Calculated properties

| crystal | symmetry | case | theory | remark | magnetization M [μB per atom] | experimental value |
|---|---|---|---|---|---|---|
| CuZnSn4O10 | Amm2, orthorhombic | - | GGA-PBEsol | - | 0.06 | - |
| AlRhCo2 | R-3m, rhombohedral | on the lattice of IrRhCo2 | GGA-PBE | - | 0.70 | - |
| RuCoSi2 | P2_1, monoclinic | -1% biaxial strain in the (001) plane | GGA-PBEsol | - | 0.13 | - |
| CoPtCu | P3m1 | +4.5% biaxial strain in the (0001) plane, other dimensions held | GGA-PBE | - | 0.68 | - |
| Li2CoMn3O8 | R3m, rhombohedral | +1% biaxial strain in the (0001) plane | rSCAN | - | 0.43 | - |
| full-Heusler MnRh2Ge | - | - | GGA-PBE | - | 1.17 | saturation moment per atom = 1.155 μB (saturation magnetisation) |
| vanadium dioxide(B) | - | - | RPBE | - | 0.33 | - |
| MgMn4S6 | R-3 | - | WC | - | 0.04 | - |
| Mg7Ti | P-6m2, hexagonal | +1.5% biaxial strain in the (0001) plane | GGA-PBE | - | 0.18 | - |
| Mn2Fe2Co | Cm, monoclinic | +2.4% biaxial strain in the (001) plane | GGA-PBEsol | doubtful | 0.33 | - |
| PbCo2ZrO6 | P4/mmm | on the lattice of BaCo2ZrO6 | GGA-PBE | doubtful | 0.04 | - |
| HfTi2VO8 | Pmmm, orthorhombic | +3.6% shear strain between [010] and [001] | r2SCAN meta-GGA | - | 0.08 | - |
| Cs3RbFe2O5 | C2/c, monoclinic | - | PBE+U | - | 0.00 | - |
| Sr2TiRuO6 | P4/mmm | - | rVV10 | - | 0.07 | - |
| Na2NiCl4 | I4_1/amd, tetragonal | spins alternating (001) planes | r2SCAN meta-GGA | - | 0.00 | - |
| CoCl2 | P-3m1 | - | rVV10 | - | 1.00 | - |
| Ni5Au3 | I4/mmm, tetragonal | - | GGA-PBE | - | 0.28 | - |
| Mn3CoNi2P3 | Amm2, orthorhombic | - | GGA-PBE | - | 0.85 | - |
| nickel dichloride | Fm-3m, cubic | - | LDA (VWN) | - | 0.67 | - |
| Y2TiAlO6 | Fm-3m, cubic | - | GGA-PBE | - | 0.07 | - |
| MgLa4Mn | F-43m, cubic | - | GGA-PBE | - | 0.22 | - |
| MnZrO2Br2 | Pmm2, orthorhombic | - | rev-vdW-DF2 | - | 0.00 | - |
| MnFeB8 | P2/m, monoclinic | +1.5% shear strain between [100] and [010] | GGA-PBE | - | 0.05 | - |
| MoVS2Se2 | P3m1, trigonal | - | DFT-LDA | - | 0.03 | - |